{"compound": "In₄GaBP₃As₃", "space_group": "Cm", "method": "PET-MAD-S 1.6 (machine-learned potential)", "enthalpy of formation [eV/atom]": -0.3}
{"compound": "B1 yttrium monoarsenide", "lab value": "formation enthalpy = -324 kJ/mol (298 K, thermochemical tables)", "method": "DFT (PBEsol)", "enthalpy of formation [eV/atom]": -1.6}
{"compound": "Ba₃SrTaNbO₉", "space_group": "P3m1", "method": "DFT-LDA", "remark": "doubtful: it includes the strain energy of another functional's geometry", "enthalpy of formation [eV/atom]": -3.3}
{"compound": "MnP-type chromium monophosphide", "space_group": "Pnma", "lab value": "formation enthalpy = -124.2 kJ/mol (298.15 K, chemical vapour transport equilibria)", "method": "DFT (PBE)", "remark": "doubtful: it includes the strain energy of another functional's geometry", "enthalpy of formation [eV/atom]": -0.5}